DFT results

compound  observed  method  atomic volume [Å^3/atom]
B1 indium nitride  InN (P63mc): volume = 15.39 Å³/atom (diffraction)  LAK  13.0